Simulation summary

Task: estimate the r²SCAN result for the (001) surface of YNbO4 in P2/c (7.9 Å film).
Answer: IP 7.49 eV

Q: What does PBE give for silica (100) in P2<sub>1</sub>, monoclinic (13.1-Å-thick slab)?
A: The IP is 6.49 eV.
Experimentally, SiO2 (amorphous) has an ionisation energy of 9.4 eV.

Task: estimate the optB88-vdW result for ordered Sc<sub>0.75</sub>Al<sub>0.25</sub>N (010) in C2/m, monoclinic (7.7-Å-thick slab).
Answer: IP 3.39 eV

Task: estimate the r²SCAN result for an isolated sheet of ordered Al<sub>0.5</sub>Ga<sub>0.5</sub>Se<sub>0.5</sub>S<sub>0.5</sub> (remark: doubtful).
Answer: IP 5.67 eV

Q: What does PBEsol+SOC give for a (111)-oriented film of rubidium sulfide (~9 Å thick, outermost Rb replaced by Cs)?
A: The IP is 2.53 eV.

Task: estimate the PBE+D3(BJ) result for ordered In<sub>0.6</sub>Al<sub>0.4</sub>As<sub>0.2</sub>Sb<sub>0.8</sub> (11-20) in R3m, rhombohedral (8.9-Å-thick slab).
Answer: IP 4.71 eV

Task: estimate the r²SCAN result for an isolated sheet of Sn<sub>3</sub>S<sub>2</sub>Se<sub>4</sub> in R3, rhombohedral (layer count 2) (remark: doubtful).
Answer: IP 6.54 eV

Task: estimate the rev-vdW-DF2 result for an isolated sheet of ordered Hf<sub>0.75</sub>Zr<sub>0.25</sub>Se<sub>2</sub> in C2/m, monoclinic (1 layer thick).
Answer: IP 5.73 eV

Q: What does PBEsol give for wurtzite aluminum antimonide (11-20) (8.7-Å-thick slab)?
A: The IP is 5.08 eV.
Experimentally, AlSb (phase not stated) has an ionisation energy of 5.22 eV (photothreshold).

Task: estimate the PBE result for GaAlNAs (11-20) in P3m1, trigonal (5.3-Å-thick slab).
Answer: IP 4.96 eV

Q: What does HSE06 give for the (110) surface of CdO in F-43m (10.8 Å film)?
A: The IP is 6.61 eV.

Q: What does r²SCAN+D3(BJ) give for an isolated sheet of Bi<sub>3</sub>SbS<sub>2</sub>Te<sub>4</sub> in Cm, monoclinic (layer count 2) (remark: doubtful)?
A: The IP is 4.99 eV.

Task: estimate the r²SCAN result for AlBN<sub>2</sub> (010) in Cm, monoclinic (5.3-Å-thick slab).
Answer: IP 5.18 eV

Task: estimate the vdW-DF-cx result for rutile tin dioxide (001) (6.4-Å-thick slab).
Answer: IP 6.71 eV
Experiment gives SnO2 (P42/mnm) an ionisation energy of 7.9 eV.

Q: What does LDA give for an isolated sheet of ordered GeS<sub>0.25</sub>Se<sub>0.25</sub>Te<sub>0.5</sub> in Pm, monoclinic (1 layer thick)?
A: The IP is 4.54 eV.

Q: What does r²SCAN give for an isolated sheet of GeSSe in P2/m, monoclinic (layer count 2)?
A: The IP is 5.95 eV.

Q: What does PBE give for indium phosphide (110) (4.2-Å-thick slab)?
A: The IP is 5.23 eV.
Experiment gives the (110) surface of InP (F-43m) an ionisation energy of 5.69 eV (zincblende, (110) face, 300 K, photoemission).

Task: estimate the HSE06@PBE result for aluminum nitride (10-10) (13.5-Å-thick slab).
Answer: IP 6.60 eV
When AlN (P63mc) is measured, the ionisation energy is 9.5 eV (air-exposed epitaxial film, unchanged after sputter and anneal, synchrotron ARUPS).

Q: What does HSE06@PBE give for B3 zinc oxide (110) (4.8-Å-thick slab)?
A: The IP is 7.37 eV.
In experiments on ZnO (P63mc), the ionisation energy is 7.92 eV.

Task: estimate the HSE06@PBE result for ordered NaCl<sub>0.6</sub>I<sub>0.4</sub> (100) in C2/m, monoclinic (12.3-Å-thick slab).
Answer: IP 7.32 eV

Task: estimate the PBE0@PBE result for the (0001) surface of β-Si3N4 in P63/m (7.3 Å film).
Answer: IP 7.07 eV

Q: What does PBE give for ordered In<sub>0.5</sub>Al<sub>0.5</sub>P<sub>0.5</sub>Sb<sub>0.5</sub> (11-20) in R3m, rhombohedral (8.5-Å-thick slab)?
A: The IP is 4.91 eV.

Task: estimate the LDA result for an isolated sheet of alpha-germanium monosulfide (layer count 4).
Answer: IP 5.10 eV
In the lab, GeS (orthorhombic (GeS-type, Pnma)) shows an ionisation energy of 5.7 eV (photoemission).

Task: estimate the LDA result for a (001)-oriented film of Al<sub>2</sub>Si<sub>2</sub>O<sub>7</sub> (slab thickness of about 9 Å, indexed in the ordered cell, Al atoms nearest the surface replaced with Sc).
Answer: IP 3.67 eV

Q: What does PBEsol give for Na<sub>2</sub>Ag<sub>3</sub>Cl<sub>5</sub> (010) in C2/m, monoclinic (3.9-Å-thick slab)?
A: The IP is 5.68 eV.

Task: estimate the PW91 result for the (10-10) surface of KAgBr2 in P-3m1 (3.7 Å film).
Answer: IP 5.47 eV

Q: What does HSE06@PBE give for monoclinic aluminum niobate (001) (12.3-Å-thick slab)?
A: The IP is 8.13 eV.

Task: estimate the PBEsol result for ordered Ba<sub>0.5</sub>Sr<sub>0.5</sub>ZnOS (010) in Amm2, orthorhombic (7.7-Å-thick slab).
Answer: IP 4.68 eV

Q: What does HSE06 give for ordered Sc<sub>0.5</sub>In<sub>0.5</sub>N (110) in P4/mmm, tetragonal (6.8-Å-thick slab)?
A: The IP is 4.13 eV.

Task: estimate the LDA result for a (111)-oriented film of lithium telluride (thickness ≈ 11 Å).
Answer: IP 4.88 eV

Q: What does PBE+D3(BJ) give for a sheet of Zr2TiSSe5 in Cm (1 layer)?
A: The IP is 5.37 eV.

Task: estimate the PBEsol result for Pb<sub>3</sub>Se<sub>2</sub>Te (010) in P2<sub>1</sub>/m, monoclinic (4.4-Å-thick slab).
Answer: IP 4.79 eV